h-YInO3: calculated and measured properties

Highest zone-center phonon (calculated without LO-TO splitting). Calculations give 652 cm⁻¹ with r2SCANh and 640 cm⁻¹ with r2SCAN meta-GGA. In the lab it is 611 cm⁻¹ (powder, 295 K, Raman).

Volume. Calculations give 14.15 Å³/atom with revPBE+D3, 14.51 Å³/atom with MACE-MPA-0 (machine-learned potential), 13.61 Å³/atom with HSEsol, 13.93 Å³/atom with PBE0, 14.37 Å³/atom with DFT (PBE), 13.93 Å³/atom with HSE06 hybrid DFT, 13.64 Å³/atom with HSE06+D3, 14.01 Å³/atom with r2SCAN meta-GGA, 13.9 Å³/atom with r2SCAN+rVV10, 14.02 Å³/atom with the learned potential PET-MAD, at its own relaxed structure and not DFT's, 13.9 Å³/atom with r2SCAN+D3, 13.49 Å³/atom with DFT-LDA, 14.74 Å³/atom with RPBE and 13.87 Å³/atom with DFT (PBEsol). In the lab it is 13.86 Å³/atom (diffraction).

Lattice constant c. Calculations give 12.25 Å with r2SCAN+D4, 12.27 Å with r2SCAN meta-GGA, 12.25 Å with PBE0, 12.11 Å with DFT-LDA, 12.24 Å with HSE06 hybrid DFT, 12.3 Å with PBE+D3, 12.48 Å with BLYP, 12.24 Å with r2SCAN+D3, 12.36 Å with DFT (PBE), 12.15 Å with HSEsol, 12.22 Å with DFT (PBEsol), 12.35 Å with B3LYP, 12.21 Å with r2SCAN0 and 12.32 Å with revPBE+D3. In the lab it is 12.249 Å (hexagonal YMnO3 type) and 12.256 Å (powder X-ray diffraction).

Band gap. Calculations give 4.32 eV with PBE0, 4.03 eV with G0W0 from r2SCAN, by G0W0, as the ionisation rates use it, 2.12 eV with DFT (PBEsol), 2.09 eV with DFT-LDA, 2.64 eV with r2SCAN meta-GGA, 2.02 eV with BLYP, 2.08 eV with DFT (PBE), 2.21 eV with revPBE+D3, 2.64 eV with r2SCAN+D3(BJ)-ATM, 3.60 eV with HSEsol, 3.57 eV with HSE06 hybrid DFT, 2.66 eV with r2SCAN+D4, 4.00 eV with G0W0 with spin-orbit coupling and 3.99 eV with GW (G0W0 from r2SCAN). Measurements give 3.8 eV (powder, diffuse reflectance edge).

Lattice constant a. Calculations give 6.276 Å with PBE0, 6.345 Å with DFT (PBE), 6.305 Å with PBE+D3, 6.306 Å with revPBE+D3, 6.409 Å with BLYP, 6.278 Å with HSE06 hybrid DFT, 6.288 Å with r2SCAN meta-GGA, 6.27 Å with r2SCAN+rVV10, 6.25 Å with r2SCAN0, 6.271 Å with r2SCAN+D3, 6.27 Å with DFT (PBEsol), 6.229 Å with HSE06+D3, 6.21 Å with DFT-LDA and 6.387 Å with revPBE. Experiment gives 6.26 Å (hexagonal YMnO3 type).

Static dielectric constant. Calculations give 12.6 with DFT-LDA, 12.1 with HSEsol, 15 with revPBE, 12.6 with r2SCAN meta-GGA, 12.5 with r2SCAN+D4, 12.4 with r2SCAN+D3, 12.5 with PBE0, 13.29 with DFT (PBEsol), 12 with HSE06+D3, 11.8 with r2SCAN0, 12.7 with HSE06 hybrid DFT, 14.2 with DFT (PBE), 12.3 with r2SCAN+rVV10 and 14.6 with BLYP. Measurements give 10 (295 K, impedance spectroscopy).